First-principles data

Calculations on the (110) surface of Ta2MoGa (P4/mmm, No. 123) (film 9.4 angstroms in thickness) with r²SCAN+SOC yield a near-Fermi-level density of states (DOS, window half-width ≈ 0.2 eV) of 0.695 states/eV per atom. With LDA (VWN), we obtain for TmMn2Ge2 (I4/mmm, No. 139) (remark: doubtful) a near-Fermi-level density of states (DOS, window half-width ≈ 0.2 eV) of 3.633 states/eV per atom, an electron spin polarization in an energy window around EF of 78.90 % and a maximum site-projected spin moment of 1.890 μB. Experiment gives it an ordered moment of 6.63 μB (polycrystal, for Tm, 2 K, neutron powder diffraction). Calculations on the (11-20) surface of Mg2BiN (R-3m) (9.9 Å film) with DFT (r2SCAN) yield a near-Fermi-level density of states (DOS, window half-width ≈ 0.2 eV) of 0.340 states/eV per atom. Calculations on the (11-20) surface of BaZn2Al (R3m) (4.3 Å film) with hybrid DFT (HSE06) (remark: doubtful) yield a near-Fermi-level density of states (DOS, window half-width ≈ 0.2 eV) of 0.512 states/eV per atom.